Simulation summary

Calculations on monoclinic NaSb (P2₁/c) with r2SCAN+rVV10 yield an electron effective mass of 0.30 m_0.
Calculations on Ga2Al3P5 (I-4m2) with PBE yield a cell volume per atom of 21 Å³ per atom.
With LDA, we obtain for trigonal MoWSe₄ (P3̄m1) (+2.4% axial strain along [112̄0] at fixed cross-section) a calculated energy gap of 0.7 eV. Experimentally, Mo0.5W0.5Se2 (monolayer, P63/mmc) has an optical gap of 1.65 eV (monolayer, 12 K, photoluminescence).
With PBE, we obtain for RbCd4As3 (R-3m) (+2% biaxial strain in the (0001) plane, other dimensions held) an average distance from each atom to its closest neighbor of 2.847 Å, a distance from arsenic to the closest atom in its first coordination shell of 2.682 Å and a longest As bond length in the first coordination shell of 3.233 Å.
Calculations on rhombohedral Ga₄TeSe₂S (R3m) (uniaxial [112̄0] strain of -1.5%) with PBE+D3(BJ) yield a ΔE vs. the undeformed cell of 1.565 meV per atom and a σ_uniaxial (tensile > 0) of -1.272 GPa.
Calculations on Ru3Pt (Pm-3m) with PBE yield a density of states N(E) averaged over approximately EF ± 0.2 eV of 1.055 states/eV per atom, a mean Fermi speed of 5.825 10⁵ m/s, an arithmetic mean of the Voigt and Reuss shear moduli of 188.7 GPa, a Hill Young's modulus EH of 467.7 GPa, a c11 of 489.3 GPa and a c12 of 203.4 GPa.
With PET-MAD-S 1.6 (machine-learned potential), we obtain for AgMo3 (P4/mmm) (remark: doubtful: it relaxed to a cell whose proportions differ from the given one's by over 8%) a bulk modulus K of 154 GPa.
With PW91, we obtain for rhombohedral MgZnSe₂ (R3m) a reciprocal of the direction-averaged inverse hole effective mass of 0.319 m_0.
Calculations on trigonal W₂Mo₂S₅Se₃ (P3m1) (+3% isotropic strain within the (0001) plane) with CHGNet 0.3.0+D3(BJ) (machine-learned potential) yield a ΔE vs. the undeformed cell of 24.31 meV per atom and an avg. in-plane stress (+ = tension) of 6.867 GPa.
With PBE+U, we obtain for monoclinic KLi₇Fe₂O₆ (C2/m) a magnetization M of 0.0 μB per atom.
Calculations on hexagonal niobium phosphide (P6̄m2) with optB88-vdW yield a cell volume per atom of 16 Å³ per atom.
Calculations on hexagonal AgBSi (P6₃/mmc) with PBEsol yield a cell volume per atom of 14 Å³ per atom.
With vdW-DF-cx, we obtain for Hf4ZrSe9Te (P3m1) (remark: doubtful: it includes the strain energy of another functional's geometry) a formation energy of -1.3 eV/atom.
With PBE, we obtain for Hf2CrN3 (P-3m1) (remark: not the ground state) a density of states N(E) averaged over approximately EF ± 0.2 eV of 0.323 states/eV per atom, a spin polarization P close to the Fermi level of -10.84 %, a maximum local spin moment of 2.013 μ_B, a direction-averaged ωp of 5.232 eV, a free-carrier plasma energy in the ab plane of 5.361 eV and a bare c-axis plasma frequency ωp,c of 4.964 eV.
With PBE, we obtain for trigonal Cu₂NBr (P3m1) a formation energy of 0.4 eV/atom.
With r²SCAN, we obtain for a sheet of WTaSTe₃ a density of states N(E) averaged over approximately EF ± 0.2 eV of 0.367 states/eV per atom.
Calculations on hexagonal Pd₆GeSi₂ (P6̄2m) (uniaxial [112̄0] strain of +1.5%) with PBEsol yield a cell volume per atom of 14 Å³ per atom.
With PET-MAD-S 1.6 (machine-learned potential), we obtain for trigonal InGaAsSb (P3m1) a cell volume per atom of 29 Å³ per atom.
With PBE0, we obtain for monoclinic LaScSi₂O₇ (C2) (at 12 GPa) a calculated minimum direct energy gap of 7.830 eV.
With RPBE, we obtain for orthorhombic ScPb₂BiO₆ (Imm2) an electron effective mass of 0.65 m_0.
Calculations on orthorhombic hafnium monosilicide (Cmmm) with LDA (remark: without LO-TO splitting) yield a maximum zone-center phonon frequency (no LO-TO splitting) of 321 cm-1.
Calculations on tetragonal BaPbZr₂O₆ (P4mm) with PBEsol (remark: doubtful) yield a reciprocal of the direction-averaged inverse hole effective mass of 1.779 m_0.
With PBE+U, we obtain for trigonal LiHgCrF₆ (P3̄1c) an a-axis length of 5.241 Å and a lattice constant c of 9.941 Å.
Calculations on trigonal Cd₃Zn₃STe₅ (P3m1) with r²SCAN yield a reciprocal of the direction-averaged inverse hole effective mass of 0.287 m_0.
Calculations on orthorhombic Pb₃HfTi₂O₉ (Cmmm) (at 8 GPa) with HSEsol yield a calculated energy gap of 3.2 eV.
Calculations on cubic perovskite CsCaCl3 (Pm-3m) (-1.5% biaxial strain in the (110) plane) with PBE yield a ΔE vs. the undeformed cell of 2.131 meV per atom and an avg. in-plane stress (+ = tension) of -0.715 GPa.
Calculations on tetragonal GeSc₂Se₂Te₂ (I4̄m2) (-2.4% isotropic strain within the (001) plane) with r²SCAN yield a calculated minimum direct energy gap of 0.730 eV.
Calculations on anhydrite (CaSO4) (Cmcm) (-1.6% biaxial strain in the (001) plane) with HSE06@PBE yield a calculated energy gap of 8.2 eV.
Calculations on Ge3Si3N8 (R-3m) with PET-MAD-S 1.6+D3(BJ) (machine-learned potential) yield a c44 of 187.7 GPa, a Poisson's ratio from the Hill-averaged bulk and shear moduli of 0.193, a theoretical Vickers hardness (Hv, empirical model) of 32.13 GPa, a vL (polycrystal) of 10.06 km s⁻¹, a transverse acoustic velocity vT in polycrystalline form of 6.209 km s⁻¹ and a Debye temperature from elastic constants of 984.0 K.
Calculations on monoclinic La₃YO₆ (Pm) with PBEsol+U yield a calculated energy gap of 3.7 eV.
Calculations on a sheet of CuTe₂Cl with PBEsol yield an E_vac − E_CBM of 4.2 eV.
With PBEsol, we obtain for rhombohedral TiSiC₂ (R3m) (remark: doubtful) an electron effective mass of 0.78 m_0.